DFT results

YSc2InN4 (space group #160)
functional: PBE
length of lattice vector a: 3.314 angstrom
unit-cell parameter c: 31.98 angstrom

Ba2LaSbO6 (space group #148)
functional: PBEsol
length of lattice vector a: 6.115 angstrom
unit-cell parameter c: 14.73 angstrom

AuCuSn2 (space group P3m1)
functional: PBEsol
length of lattice vector a: 4.229 angstrom
unit-cell parameter c: 15.74 angstrom

HfZrSi2Se2 (space group P4mm)
functional: PBE
length of lattice vector a: 3.569 angstrom
unit-cell parameter c: 8.945 angstrom
D_calc: 7.052 g/cm3
mean nearest-neighbour distance: 2.680 angstrom
average bond length from Se to its 5 closest atoms: 2.905 angstrom

Ga5AlN6 (space group #146), O-for-N substitution (O_N) (site 4 of 4), 16.7% O-doped
functional: PBE
length of lattice vector a: 5.594 angstrom
unit-cell parameter c: 15.88 angstrom
doped-site bond distance d_avg, averaged over the 4 nearest neighbours: 2.034 angstrom
per-atom volume change ΔV/V_0: 3.351 %

Sn2ZrPtS4Se4, sheet
functional: r²SCAN
length of lattice vector a: 7.394 angstrom
lattice parameter b: 12.92 angstrom
thickness between the outermost atoms: 3.295 angstrom

CrWN2 (space group Pmm2), Ta substituting for W, 12.5% Ta
functional: PBEsol
length of lattice vector a: 2.741 angstrom
lattice parameter b: 2.777 angstrom
unit-cell parameter c: 4.778 angstrom
doped-site bond distance d_avg, averaged over the 6 nearest neighbours: 2.139 angstrom
per-atom volume change ΔV/V_0: 0.397 %

Si2CGe (space group P3m1), P substituting for Si (3-fold site), 1 in 18
functional: r²SCAN
length of lattice vector a: 3.485 angstrom
unit-cell parameter c: 5.881 angstrom
per-atom volume change ΔV/V_0: 1.827 %

rhombohedral perovskite CsGeBr3, Sb-for-Ge substitution (Sb_Ge), 1 of 7 replaced
functional: PBEsol
length of lattice vector a: 7.786 angstrom
unit-cell parameter c: 9.521 angstrom
doped-site bond distance d_avg, averaged over the 6 nearest neighbours: 2.802 angstrom
per-atom volume change ΔV/V_0: -0.347 %

InSe, Ga-for-In substitution (Ga_In) in a sheet, 1 of 16 replaced
functional: r²SCAN
length of lattice vector a: 4.038 angstrom
lattice parameter b: 11.06 angstrom
thickness between the outermost atoms: 3.392 angstrom
doped-site bond distance d_avg, averaged over the 4 nearest neighbours: 2.525 angstrom
ΔA_atom/A_atom: -1.160 %

TiAl2 (space group #63)
functional: PBEsol
length of lattice vector a: 3.938 angstrom
lattice parameter b: 12.84 angstrom
unit-cell parameter c: 3.757 angstrom

FeCu4Al5 (space group #123), Co-for-Fe substitution (Co_Fe), 1 of 4 replaced
functional: PBEsol
length of lattice vector a: 2.890 angstrom
unit-cell parameter c: 15.03 angstrom
doped-site bond distance d_avg, averaged over the 8 nearest neighbours: 2.448 angstrom
per-atom volume change ΔV/V_0: -0.047 %

ordered Si0.5Ge0.25Sn0.25 (space group #51)
functional: LDA
length of lattice vector a: 4.000 angstrom
lattice parameter b: 4.050 angstrom
unit-cell parameter c: 11.50 angstrom

VPtSi (space group #216), Al-for-Si substitution (Al_Si), 25% Al-doped
functional: PBEsol
length of lattice vector a: 5.773 angstrom
doped-site bond distance d_avg, averaged over the 4 nearest neighbours: 2.534 angstrom
per-atom volume change ΔV/V_0: 0.714 %

anatase-type SnO2 (space group I41/amd), Nb substituting for Sn, 1 in 10
functional: PBE
length of lattice vector a: 4.040 angstrom
unit-cell parameter c: 10.59 angstrom
doped-site bond distance d_avg, averaged over the 6 nearest neighbours: 2.018 angstrom
per-atom volume change ΔV/V_0: 1.240 %

Hf2Zr2C3N (space group R-3m), Cl substituting for C (next to 3 Hf and 3 Zr), 1 in 12
functional: PBEsol
length of lattice vector a: 3.293 angstrom
unit-cell parameter c: 32.12 angstrom
doped-site bond distance d_avg, averaged over the 6 nearest neighbours: 2.491 angstrom
per-atom volume change ΔV/V_0: 2.144 %

GeBi2Te4 (space group #160)
functional: rVV10
length of lattice vector a: 4.431 angstrom
unit-cell parameter c: 42.36 angstrom
D_calc: 6.922 g/cm3
mean nearest-neighbour distance: 3.082 angstrom
mean spacing of neighbouring layers: 14.12 angstrom
measured: GeBi2Te4 (trigonal, R-3m): density 7.512 g/cm³ (calculated from X-ray cell)

Nb2CS2 (space group #166)
functional: PBE+D3(BJ)
length of lattice vector a: 3.251 angstrom
unit-cell parameter c: 24.98 angstrom
D_calc: 5.707 g/cm3
mean nearest-neighbour distance: 2.327 angstrom
mean spacing of neighbouring layers: 8.327 angstrom
measured: a = 3.274, c = 25.465 Å (diffraction)

ordered InP0.4As0.2Sb0.4 (space group #8)
functional: r²SCAN
length of lattice vector a: 7.601 angstrom
lattice parameter b: 4.388 angstrom
unit-cell parameter c: 18.15 angstrom

marcasite-type RuSb2 (space group #58)
functional: PBE
length of lattice vector a: 6.018 angstrom
lattice parameter b: 6.744 angstrom
unit-cell parameter c: 3.223 angstrom
measured: a = 5.951, b = 6.674, c = 3.179 Å (diffraction, on the paper's own axes)

ordered HfSe0.5Te1.5 (space group #156), Bi-for-Te substitution (Bi_Te) (site 3 of 3), 1 of 12 replaced
functional: r2SCAN+rVV10
length of lattice vector a: 3.812 angstrom
unit-cell parameter c: 14.05 angstrom
doped-site bond distance d_avg, averaged over the 3 nearest neighbours: 3.164 angstrom
per-atom volume change ΔV/V_0: -0.414 %

ordered Mo0.5W0.5O3 (space group #99)
functional: PBE
length of lattice vector a: 5.331 angstrom
unit-cell parameter c: 4.066 angstrom

ordered Hf0.5Zr1.5NbN3 (space group #187), Sn-for-Zr substitution (Sn_Zr) (site 1 of 2), 16.7% Sn-doped
functional: r²SCAN
length of lattice vector a: 3.105 angstrom
unit-cell parameter c: 17.13 angstrom
doped-site bond distance d_avg, averaged over the 6 nearest neighbours: 2.797 angstrom
per-atom volume change ΔV/V_0: 3.849 %

BiSb5Se3Te6 (space group P1)
functional: PBE+D3(BJ)
length of lattice vector a: 4.208 angstrom
lattice parameter b: 10.08 angstrom
unit-cell parameter c: 11.14 angstrom

BaCu2As2 (space group #139), Pd-for-Cu substitution (Pd_Cu), 1 of 10 replaced
functional: PBEsol
length of lattice vector a: 4.204 angstrom
unit-cell parameter c: 11.28 angstrom
doped-site bond distance d_avg, averaged over the 4 nearest neighbours: 2.503 angstrom
per-atom volume change ΔV/V_0: 0.543 %

MgSiAs2 (space group #166)
functional: PBEsol
length of lattice vector a: 3.627 angstrom
unit-cell parameter c: 19.67 angstrom

stannite Cu2MnSnS4, Br-for-S substitution (Br_S), 12.5% Br-doped
functional: PBE
length of lattice vector a: 5.616 angstrom
unit-cell parameter c: 11.03 angstrom
doped-site bond distance d_avg, averaged over the 4 nearest neighbours: 2.827 angstrom
per-atom volume change ΔV/V_0: 5.170 %

ordered Ge1.5Si1.5N4 (space group #174), Sb-for-Si substitution (Sb_Si), 1 of 6 replaced
functional: LDA
length of lattice vector a: 7.810 angstrom
unit-cell parameter c: 3.050 angstrom
doped-site bond distance d_avg, averaged over the 4 nearest neighbours: 2.032 angstrom
per-atom volume change ΔV/V_0: 4.009 %

Ge3STe2 (space group #8)
functional: PBEsol
length of lattice vector a: 7.202 angstrom
lattice parameter b: 4.042 angstrom
unit-cell parameter c: 9.785 angstrom

LaTe3, Se-for-Te substitution (Se_Te) (4-fold site) in a sheet, 1 of 24 replaced
functional: PBEsol
remark: doubtful: the cells may differ in a second way, such as a distortion that only some of them made, so their differences needn't come from the stated change
length of lattice vector a: 4.209 angstrom
lattice parameter b: 6.248 angstrom
ΔA_atom/A_atom: 4.155 %

MnBi2Se2Te2 (space group #1), I-for-Se substitution (I_Se) (next to 3 Bi), 1 of 8 replaced
functional: PBE+D3(BJ)
length of lattice vector a: 4.174 angstrom
lattice parameter b: 4.191 angstrom
unit-cell parameter c: 13.41 angstrom
doped-site bond distance d_avg, averaged over the 3 nearest neighbours: 3.204 angstrom
per-atom volume change ΔV/V_0: 2.993 %

Ag3Au2InSn2 (space group #6), Pd-for-Ag substitution (Pd_Ag) (12-fold site), 16.7% Pd-doped
functional: PBEsol
length of lattice vector a: 5.629 angstrom
doped-site bond distance d_avg, averaged over the 12 nearest neighbours: 2.968 angstrom